## Nb2Te9 (P-1)
HSE results
computed bandgap energy: 0.9 eV

## V-phase AlSc2Si2
r²SCAN results
intrinsic resistivity at 300 K: 27 μΩ·cm

## spinel ZnFe2O4 (Fd-3m)
r2SCAN+U results
maximum on-site magnetic moment: 4.01 μB
spontaneous magnetization: 0.00 T
energy gain of the FM state over the most stable alternative spin configuration: -6 meV per magnetic atom
observed: ordered moment 3 μB (single crystal, for Fe, 6 K, single-crystal neutron diffraction); ZnFe2O4 (spinel, Fd-3m): saturation magnetisation 0.276 T (film, nanostructure, sputtered, annealed 300 C in air, nanocrystalline, cation-disordered, field in plane)

## CoNi2 (Immm)
GGA-PBEsol results
mean spin polarization of the phonon-limited electrical conductivity: 88 %
largest phonon-limited transport spin polarisation along any direction: 92 %
unsigned mean current spin polarisation with phonon scattering alone: 88 %
intrinsic (phonon-limited) resistivity along the easy transport direction at 300 K: 1.74 μΩ·cm

## TlGaO2 (Ima2)
r²SCAN results
bulk modulus: 74 GPa

## thortveitite (Sc2Si2O7) (C2/m)
ensemble Monte Carlo (on r2SCAN's valleys corrected by HSE06) results
(v_peak − vd(2E_peak))/v_peak for electrons: 6 %
peak electron drift velocity: 0.69 10⁷ cm/s
field E at which electron vd reaches 90% of v_max: 1200 kV/cm
longitudinal electron mobility (∥ E, Monte Carlo): 23 cm²/Vs
ensemble-averaged electron energy at a field strength of 300 kV/cm: 0.060 eV
transient electron drift velocity averaged over the initial 50 nm at 300 kV/cm: 0.39 10⁷ cm/s

## BiTaO4 (P-1), (1-20) surface
r²SCAN results
surface energy: 0.8 J m⁻²

## monoclinic lanthanum orthotantalate (P2_1/c)
r²SCAN results
bulk modulus: 140 GPa

## Ti2HfC3 (Immm), NM calculation
r²SCAN results
mass density: 7.83 g/cm^3
cohesive energy of the solid: 7.40 eV/atom
density of states at the Fermi level: 0.13 per eV per atom

## Ti2Hf2C3 (R-3m)
isotropic Eliashberg theory in PBEsol results
superconducting Tc within the isotropic approximation to Eliashberg theory: 0.0 K

## Sb16Se3 (R-3m)
r2SCAN+rVV10 results
bulk modulus: 41 GPa

## A15 Mo3Sn (Pm-3n)
r²SCAN results
mass density: 10.20 g/cm^3
energy above the convex hull of competing phases: 55 meV/atom
cohesive energy of the solid: 4.96 eV/atom
density of states at the Fermi level: 0.56 per eV per atom

## RuMg2H6 (Fm-3m)
r2SCAN+rVV10 results
atomic volume: 8 Å³/atom

## Ti4NdSr2NaO12 (P-42m)
r2SCAN+rVV10 results
enthalpy of formation: -3.4 eV/atom

## Nb5Mo (P4/mmm)
r2SCAN+rVV10 results
enthalpy of formation: 0.0 eV/atom

## S (C2/c)
BSE on r2SCAN results
linear dichroism at the S 1s absorption edge: 0.78 Mb
BSE core-exciton binding energy of the first S K-edge peak: 1.8 eV